First-principles data

Calculations on Au4CuIn2Sn (space group Pmm2) with DFT (PBE) yield a volume per atom of 20.7 Å^3/atom.
Calculations on TiMoS4 (space group P-6m2) (uniaxially strained by -0.75% along [1-100]) with GFN1-xTB (tight binding) (remark: doubtful: it relaxed to a cell whose proportions differ from the given one's by over 8%) yield a volume per atom of 17.5 Å^3/atom.
With PET-MAD-S 1.6+D3(BJ) (machine-learned potential), we obtain for WSSe (space group P-3m1) (biaxially strained by +1% in the (0001) plane) a volume per atom of 19.6 Å^3/atom.
Calculations on ZnSnN2 (space group R3m) with MACE-MPA-0+D3(BJ) (machine-learned potential) yield a volume per atom of 13.8 Å^3/atom.
With PET-MAD-S 1.6 (machine-learned potential), we obtain for Y2In2AlN5 (space group Imm2) (pressure: 3 GPa) a volume per atom of 12.4 Å^3/atom.
With PET-MAD-S 1.6 (machine-learned potential), we obtain for RhPt (space group R-3m) (biaxially strained by -0.8% in the (0001) plane) a volume per atom of 14.4 Å^3/atom.
Calculations on InGa2N2As (space group I-4m2) with PBE+D3(BJ) yield a volume per atom of 16.5 Å^3/atom.
With DFT (PBEsol), we obtain for Co (space group Fm-3m) a volume per atom of 10.4 Å^3/atom. Experimentally, it has a volume of 11.13 Å³/atom (291 K, diffraction).
Calculations on HfPdSi (space group Pnma) with DFT (PBEsol) yield a volume per atom of 15.7 Å^3/atom. As measured, it has a volume of 16.05 Å³/atom (diffraction).
With GFN1-xTB (tight binding), we obtain for ordered Sn0.2Si0.8C (space group I-4m2) (biaxially strained by -0.75% in the (100) plane) a volume per atom of 11.5 Å^3/atom.
With MACE-MPA-0 (machine-learned potential), we obtain for Ag6AsPO8 (space group P23) (pressure: 16 GPa) a volume per atom of 12.8 Å^3/atom.
With DFT (r2SCAN), we obtain for alpha-wolfram a volume per atom of 16.0 Å^3/atom. Experiment gives it a volume of 15.85 Å³/atom (diffraction).